Computed values

formula, symmetry, theory, atomic volume [Å³/atom], measured
NPt2Sr6, "P21/c, no. 14", r2SCAN meta-GGA, 31, -
CaHgMgPb, "F-43m, no. 216", r2SCAN meta-GGA, 26, -
C24H12I4N2, "P-1, no. 2", r2SCAN+rVV10, 13, "volume = 13.93 Å³/atom (293 K, diffraction)"
AuPt2Sr8, "C2/m, no. 12", r2SCAN meta-GGA, 41, -
O6PuRb2U, "Fm-3m, no. 225", r2SCAN meta-GGA, 16, -
AlK2NaSb2, "Ibam, no. 72", r2SCAN+rVV10, 32, -
CdO6RhTe, "P-31c, no. 163", r2SCAN meta-GGA, 12, -
CoIr2Zn, "R3m, no. 160", r2SCAN meta-GGA, 13, -